Benchmark for C4H10N2S (P21/c)

Volume
- calculated, r2SCAN+rVV10: 8.81 Å³/atom
- expt.: 9.21 Å³/atom (100 K, diffraction)